DFT results

Formula & Space group & System & Method & Remark & Result & observed \\
\hline
EuVO4 & I41/amd & - & RPBE & - & lattice constant a 7.442 Å; lattice constant c 6.475 Å & a = 7.237, c = 6.367 Å (zircon) \\
NaAlGe & P4/nmm, no. 129 & - & B3LYP & - & lattice constant a 4.206 Å; lattice constant c 7.417 Å & a = 4.163, c = 7.415 Å (anti-PbFCl type, single crystal, single-crystal XRD) \\
EuCdGeS4 & Ama2 & - & DFT (PBE) & - & lattice constant a 10.292 Å; lattice constant b 10.221 Å; lattice constant c 6.499 Å & - \\
CsCl-type YCu & - & - & B3LYP & - & lattice constant a 3.518 Å & a = 3.477 Å (300 K) \\
ZnSc2S4 & Fd-3m & - & rev-vdW-DF2 & - & lattice constant a 10.472 Å & a = 10.481 Å (cubic spinel, powder X-ray diffraction) \\
La$_{4}$FeSb$_{2}$Se$_{10}$ & Pbcm, no. 57 & - & RPBE & - & lattice constant a 15.949 Å; lattice constant b 8.107 Å; lattice constant c 14.001 Å & a = 15.596, b = 7.869, c = 13.96 Å (293 K, diffraction, on the paper's own axes) \\
C15 ZrCo$_{2}$ & Fd$\bar{3}$m, no. 227 & - & revPBE+D3 & - & lattice constant a 6.795 Å & a = 6.94 Å (MgCu2 type) \\
rock-salt SmTe & Fm$\bar{3}$m, no. 225 & 4f electrons treated as valence & DFT (PBEsol) & - & lattice constant a 6.352 Å & a = 6.601 Å (NaCl type) \\
Fe$_{3}$Al & Fm$\bar{3}$m, no. 225 & - & BEEF-vdW & - & lattice constant a 5.783 Å & a = 5.791 Å \\
rock-salt CaO & Fm$\bar{3}$m, no. 225 & - & PBE0 & - & lattice constant a 4.798 Å & a = 4.8 Å (sodium chloride structure, 298 K) \\
B3 AlP & - & - & vdW-DF-cx & - & lattice constant a 5.483 Å & a = 5.451 Å (sphalerite, 298 K) \\
PbO & P4/nmm, no. 129 & - & B3LYP & it relaxed far from the starting structure & lattice constant a 4.046 Å; lattice constant c 6.729 Å & a = 3.947 Å (litharge (red, α, B10 type)) \\
Gd(NO3)(OH)2 & P21 & - & revPBE & it relaxed far from the starting structure & lattice constant a 6.615 Å; lattice constant b 3.816 Å; lattice constant c 8.299 Å; cell angle β 94.85 degrees & - \\
wolframite-type MnWO4 & - & - & r2SCAN+D3 & D3 may have made this false & lattice constant a 4.759 Å; lattice constant b 5.723 Å; lattice constant c 4.971 Å; cell angle β 91.01 degrees & a = 4.83, b = 5.76, c = 4.998 Å (300 K, neutron powder diffraction, on the paper's own axes) \\
BiTeI & P3m1, no. 156 & - & DFT-LDA & - & lattice constant a 4.300 Å; lattice constant c 6.682 Å & a = 4.339 Å \\
Cs$_{2}$MgGe$_{3}$Se$_{8}$ & P2$_{1}$2$_{1}$2$_{1}$, no. 19 & - & revTPSS & - & lattice constant a 7.745 Å; lattice constant b 13.582 Å; lattice constant c 17.908 Å & a = 7.663, b = 12.724, c = 17.772 Å (293 K, diffraction, on the paper's own axes) \\
alpha-P$_{4}$S$_{3}$ & - & - & r2SCAN-L & - & lattice constant a 10.660 Å; lattice constant b 9.767 Å; lattice constant c 14.181 Å & a = 10.456, b = 9.548, c = 13.625 Å (diffraction, on the paper's own axes) \\
KCu$_{4}$AsS$_{4}$ & P2$_{1}$, no. 4 & - & SCAN & - & lattice constant a 6.461 Å; lattice constant b 6.362 Å; lattice constant c 9.562 Å; cell angle β 102.89 degrees & - \\
Ni$_{3}$Si & Pm$\bar{3}$m, no. 221 & - & r2SCAN+D4 & - & lattice constant a 3.454 Å & a = 3.5 Å (L1_2) \\
defect chalcopyrite ZnGa2Se4 & I-4 & - & HSEsol & - & lattice constant a 5.512 Å; lattice constant c 10.822 Å & a = 5.496, c = 10.99 Å (thiogallate) \\
FeSi-type PdGa & - & - & r2SCAN+D3 & - & lattice constant a 4.876 Å & a = 4.88 Å (FeSi type (B20)) \\
Nb$_{2}$C & Pnma, no. 62 & - & r2SCAN+rVV10 & - & lattice constant a 10.953 Å; lattice constant b 3.087 Å; lattice constant c 4.966 Å & - \\
Heusler Co2TiSn & Fm-3m & - & PBE+D3 & - & lattice constant a 6.018 Å & a = 6.073 Å (L2_1) \\
YFe$_{3}$ & R$\bar{3}$m, no. 166 & - & vdW-DF-cx & - & lattice constant a 5.004 Å; lattice constant c 23.873 Å & a = 5.133, c = 24.6 Å (PuNi3 type) \\